At the PET-MAD-S 1.6 (machine-learned potential) level, NaSbF₆ [R3̄] shows a volume of 14.8 Å^3/atom. Experiment gives NaSbF6 (Fm-3m) a volume of 17.13 Å³/atom (diffraction).

At the r²SCAN level, RbPbSbBr2Cl4 [C2] shows a volume of 37.2 Å^3/atom.

At the GGA-PBEsol level, AlBP2 [R3m] (+1% uniaxial strain along [0001]) shows a volume of 15.9 Å^3/atom.

According to MACE-MPA-0 (machine-learned potential), LiNa₂O₃ [Cm] has a volume of 13.3 Å^3/atom.

At the SevenNet-l3i5 (machine-learned potential) level, BiCu₂LaO₂S₂ [P4mm] shows a volume of 16.9 Å^3/atom.

At the LDA level, Ba3Sr3B2P2O6 [P-6m2] shows a volume of 19.7 Å^3/atom.

At the Stillinger-Weber (force field) level, ZnHg₂STe₂ [Cm] shows a volume of 28.7 Å^3/atom.

At the HISS level, full-Heusler GaCo₂Hf (remark: doubtful) shows a volume of 14.7 Å^3/atom.

At the PET-OMat-S (machine-learned potential) level, ZnCdTe₂ [Cm] shows a volume of 32.8 Å^3/atom.

According to rVV10, Ga₂In₂Te₅Se [Cm] has a volume of 32.4 Å^3/atom.

At the rVV10 level, Hf₂S₄Br₃Cl [P1] shows a volume of 25.6 Å^3/atom.

At the r²SCAN level, Co₃Ni₂Rh [P4/mmm] shows a volume of 11.4 Å^3/atom.

According to TM, AlGaN₂ [R3m] has a volume of 10.9 Å^3/atom.

According to PET-MAD-S 1.6 (machine-learned potential), Al₂GaIn₂As₅ [R3m] has a volume of 25.1 Å^3/atom.

At the GGA-PBEsol level, Cu₂BeBrCl₃ [Cm] shows a volume of 20.3 Å^3/atom.

According to MACE-MPA-0 (machine-learned potential), NiRuP [P6̄2m] has a volume of 11.8 Å^3/atom.

At the r2SCAN+D3(BJ) level, VF₅ [Cc] (under an applied pressure of 0.5 GPa) (remark: doubtful: two programs disagree under rVV10) shows a volume of 13.4 Å^3/atom. When VF5 (Pnma) at ambient pressure is measured, the volume is 14.16 Å³/atom (diffraction).

At the GGA-PBEsol level, Pb₂MgSSe₂ [P3̄m1] shows a volume of 24.8 Å^3/atom.

According to LDA, CaSr₂O₃ [P3̄m1] has a volume of 15.2 Å^3/atom.

At the LDA level, HgZn₂Se₂Te [Cm] shows a volume of 25.6 Å^3/atom.

At the GFN1-xTB (tight binding) level, GeSi₅C₆ [P31m] shows a volume of 11.5 Å^3/atom.

At the PET-OMAD-S (machine-learned potential) level, AlScN₂ [C2/m] (+2% strain applied along the [100] axis) shows a volume of 9.9 Å^3/atom.

According to GGA-PBEsol, GaRuY [P6̄m2] has a volume of 18.9 Å^3/atom.

At the PET-OMAD-S (machine-learned potential) level, Ga₄Ti₂Lu [I4/mmm] (+1.2% strain applied along the [001] axis) shows a volume of 16.9 Å^3/atom.

At the BEEF-vdW level, Ni₂PtHf [P4/mmm] shows a volume of 14.3 Å^3/atom.

At the GFN1-xTB (tight binding) level, BeSe [P-3m1] shows a volume of 19.2 Å^3/atom.

At the r²SCAN level, RuCaBa₂O₆ [I4/m] (remark: not the ground state; doubtful) shows a volume of 14.5 Å^3/atom.

At the GGA-PBEsol level, SnGe₃S₂Se₂ [R3m] (under an applied pressure of 6 GPa) shows a volume of 19.8 Å^3/atom.

According to GGA-PBEsol, Al₂BAs₃ [P3m1] ((0001) biaxial strain, ε = +1%) has a volume of 20.1 Å^3/atom.

According to TPSSh, InBr [Cmcm] has a volume of 32.2 Å^3/atom. As measured, InBr (Cmcm) has a volume of 32.67 Å³/atom (diffraction).

At the LDA level, YTiBr2Cl4 [P1] shows a volume of 24.7 Å^3/atom.

According to MACE-MPA-0 (machine-learned potential), AgH₃N₃C₃O₃Cl [R3m] has a volume of 13.8 Å^3/atom.